DFT (r2SCAN) run on wurtzite InN in P63mc finished: bulk modulus K = 140 GPa [experiment: bulk modulus = 125.5 GPa (powder, x-ray diffraction in a diamond-anvil cell)]
DFT (r2SCAN) run on MnPt4Ag in P4/mmm finished: bulk modulus K = 199 GPa
r2SCAN+U run on Sr2CrTiO6 in Fm-3m finished: bulk modulus K = 189 GPa
DFT (PBEsol) run on PaIr3B2 in P6/mmm finished: bulk modulus K = 298 GPa
DFT (r2SCAN) run on Cu2MgCdO4 in C2/m finished: bulk modulus K = 137 GPa
r2SCAN+U run on Li2NiFe2O5 in P-1 finished: bulk modulus K = 149 GPa
r2SCAN+rVV10 run on Pb2PoS in P63/mmc finished: bulk modulus K = 49 GPa
DFT (r2SCAN) run on Ru7B3 in P63mc finished: bulk modulus K = 313 GPa
DFT (r2SCAN) run on ScFeIr2 in Fm-3m finished: bulk modulus K = 208 GPa
DFT (r2SCAN) run on Ba3NbO6 in P1 finished: bulk modulus K = 83 GPa
DFT (r2SCAN) run on ZrFe2Co2Al8 in P4/nmm finished: bulk modulus K = 140 GPa
r2SCAN+rVV10 run on monoclinic Cu2SnS3 finished: bulk modulus K = 78 GPa